Computed values

MnNbAs2 (P-3m1)
functional: MACE-MPA-0 (machine-learned potential)
bulk modulus B: 81 GPa

TiNbO4 (Cmmm), (010) surface, 6.8 Å film
functional: PBEsol
near-Fermi-level density of states (DOS, window half-width ≈ 0.2 eV): 0.679 states/eV per atom

Sn4Si7Ge (Cm)
functional: PBEsol
remark: doubtful: the gap is so narrow that the bands may be crossed or inverted
calculated VBM–CBM gap: 0.07 eV

orthorhombic CdSb (Pbca, #61), (001)-oriented surface, 8.5 Å film
functional: PBEsol
electron affinity: 3.84 eV

AlB2-type YB$_{2}$, (11$\bar{2}$0)-oriented surface, 6.5 Å film
functional: PBEsol
mean NN distance: 1.996 Å
z$_{max}$ − z$_{min}$ of the slab's atomic positions: 5.242 Å
minimum nearest-neighbour distance: 1.636 Å

trigonal Si$_{4}$Ge$_{3}$Sn (P3m1, #156), neutral Ge-on-Si antisite defect (next to 4 Ge), 32-atom cell, from the pure elements
functional: LDA
remark: doubtful: it includes the strain energy of another functional's geometry
defect formation energy: -0.12 eV

WSSe (R3m)
functional: LDA
calculated minimum vertical band gap: 1.795 eV
expt.: WSSe (alloy, P63/mmc): optical gap = 1.77 eV (1 layer, micro-photoluminescence peak)

trigonal HfSTe (P3m1, #156), sheet, 1 layer
functional: PBE+D3(BJ)
mean NN distance: 2.655 Å
out-of-plane distance between the outermost atoms: 3.225 Å
length of lattice vector a: 3.759 Å

SnGe4C (Cm)
functional: PBEsol
near-Fermi-level density of states (DOS, window half-width ≈ 0.4 eV): 0.144 states/eV per atom

BN (P-6m2)
functional: r2SCAN
calculated minimum vertical band gap: 5.099 eV
expt.: BN (hexagonal (h-BN), P63/mmc): smallest direct gap = 6.4 eV (film, 300 K, photocurrent spectroscopy)

tetragonal PbO, sheet, 3 layers
functional: rev-vdW-DF2
mean NN distance: 2.339 Å
out-of-plane distance between the outermost atoms: 12.72 Å
average layer-to-layer distance: 5.160 Å

Co9Cu (Amm2), (010) surface, 12.5 Å film
functional: PBE
near-Fermi-level density of states (DOS, window half-width ≈ 0.2 eV): 0.905 states/eV per atom
spin polarisation near the Fermi level: -68.37 %
largest local magnetic moment (spin contribution): 1.935 μB

monoclinic BiSb$_{3}$SeTe$_{5}$ (Cm, #8), neutral Sb interstitial, 30-atom cell
functional: rSCAN
calculated max. energy gap near E$_{F}$: 0.256 eV
calculated energy separation between the highest filled and lowest empty states: 0.000 eV

monoclinic CuCrO$_{2}$ (C2/m, #12), In substituting for Cr, 1 in 8
functional: PBEsol
calculated max. energy gap near E$_{F}$: 1.295 eV
calculated energy separation between the highest filled and lowest empty states: 1.295 eV
expt.: undoped CuCrO2 (R-3m): band gap = 3.2 eV

monoclinic W$_{2}$MoSi$_{3}$Ge$_{3}$ (C2, #5)
functional: PBEsol
energy of mixing ΔE$_{mix}$ (reference states: W$_{2}$MoSi$_{6}$ and W$_{2}$MoGe$_{6}$, both in space group C222): 33.40 meV/atom

Cd3S2Te (P3m1), P substituting for Te, under -3% of biaxial strain in the (0001) plane (on the ordered crystal's own axes), 1 in 4
functional: LDA
length of lattice vector a: 4.100 Å
lattice constant c: 10.55 Å
mean distance between the dopant and its 4 nearest neighbours: 2.452 Å
ΔV/V (per-atom volumes): -1.470 %

monoclinic AgAl$_{3}$ (C2/m, #12), (010)-oriented surface, 4.4 Å film
functional: PBE
calculated VBM–CBM gap: 0.00 eV

tetragonal LiMgAs (P4/nmm, #129), (100)-oriented surface, 5.9 Å film
functional: PBEsol
calculated VBM–CBM gap: 0.00 eV

rhombohedral MgZnO$_{2}$ (R3m, #160), (11$\bar{2}$0)-oriented surface, 4.8 Å film
functional: MACE-MPA-0 (machine-learned potential)
surface energy per unit area: 1.17 J/m2

hexagonal Zr$_{2}$Sc$_{2}$InGa (P$\bar{6}$m2, #187)
functional: r2SCAN
calculated VBM–CBM gap: 0.00 eV

rhombohedral Li$_{2}$TaNbO$_{6}$ (R3, #146), neutral Li-site vacancy (site 2 of 2), 40-atom cell, from the pure elements
functional: PBEsol
defect formation energy: 5.16 eV

orthorhombic In$_{2}$AlP$_{2}$Sb (Imm2, #44), (100)-oriented surface, 10.5 Å film
functional: MACE-MPA-0 (machine-learned potential)
surface energy per unit area: 0.50 J/m2

vacancy-ordered double perovskite Cs2MoCl6 (Fm-3m)
functional: PBE
near-Fermi-level density of states (DOS, window half-width ≈ 0.2 eV): 0.768 states/eV per atom
spin polarisation near the Fermi level: 100 %
largest local magnetic moment (spin contribution): 1.337 μB

MgZnSnGeO6 (R3)
functional: PBEsol
bulk modulus B: 156 GPa

PbSnZnSe3 (P3m1), neutral Zn vacancy, 24-atom cell, from the pure elements
functional: PET-OMAD-S (machine-learned potential)
remark: doubtful: it includes the strain energy of another functional's geometry
defect formation energy: 0.89 eV

KSnAs (P63mc), (10-10) surface, 7.1 Å film
functional: PBEsol
electron affinity: 2.78 eV

3R-MoSSe (R3m, #160), sheet, 2 layers
functional: PBE
remark: doubtful
electron affinity: 3.51 eV

trigonal Cd$_{6}$S$_{3}$Te$_{2}$Se (P31m, #157)
functional: PBEsol
calculated VBM–CBM gap: 0.18 eV

orthorhombic Ta$_{2}$O$_{5}$ (Cmmm, #65), (010)-oriented surface, 19.5 Å film
functional: HSE06@PBE
electron affinity: 4.03 eV
expt.: Ta2O5 (phase not stated): electron affinity = 3.3 eV

hexagonal ScCuSi (P$\bar{6}$2m, #189)
functional: vdW-DF2
volume: 16.6 Å3/atom

orthorhombic Ta$_{2}$WSi$_{6}$ (C222, #21)
functional: PBE
remark: without LO-TO splitting
ω$_{max}$(Γ): 418 cm^-1

monoclinic MgZn$_{5}$O$_{6}$ (Cm, #8), neutral O-site vacancy (site 6 of 6), 36-atom cell
functional: r2SCAN
average outward breathing displacement of the defect's nearest neighbours: -0.135 Å
displacement d$_{max}$ of the most displaced host atom: 0.223 Å